{"compound": "SnS₂", "space_group": "#58", "measured": "SnS2 (P-3m1): band gap = 2.34 eV (indirect absorption edge at 5-300 K)", "method": "vdW-DF2", "computed energy gap [eV]": 0.50}
{"compound": "In₃S", "space_group": "#166", "method": "DFT (PBEsol)", "computed energy gap [eV]": 0.00}
{"compound": "NbAl3", "space_group": "R-3m", "measured": "NbAl3 (tI8 (Al3Ti type), I4/mmm): band gap = 0 eV (a metal, no gap)", "method": "DFT (LDA)", "computed energy gap [eV]": 0.00}
{"compound": "SbAsN₂O₂", "space_group": "#1", "method": "DFT (LDA)", "computed energy gap [eV]": 1.71}
{"compound": "SrZrSeO₆", "space_group": "#149", "method": "GW (G0W0 from PBEsol)", "computed energy gap [eV]": 4.08}
{"compound": "Li2InGaTe4", "space_group": "I-4", "method": "DD-r2SCANH", "computed energy gap [eV]": 2.83}
{"compound": "Ti₂GaN", "space_group": "#166", "system": "applied [11̄00]–[0001] shear of +0.75%", "method": "hybrid DFT (HSE06)", "computed energy gap [eV]": 0.00}
{"compound": "hexagonal VB₂", "measured": "band gap = 0 eV (a metal, no gap)", "method": "GW (G0W0 from PBEsol)", "computed energy gap [eV]": 0.00}
{"compound": "Na₄Cd₂S₂TeSe", "space_group": "#8", "method": "PBEsol+D3(BJ)", "computed energy gap [eV]": 1.03}
{"compound": "GaAl₂As₃", "space_group": "#21", "method": "B3PW91", "computed energy gap [eV]": 2.41}
{"compound": "YNiAuZn", "space_group": "#160", "system": "+2.25% (0001) biaxial strain", "method": "r2SCAN+SOC", "computed energy gap [eV]": 0.00}
{"compound": "ZrTiNb₂Si₂", "space_group": "#99", "method": "vdW-DF-cx", "computed energy gap [eV]": 0.00}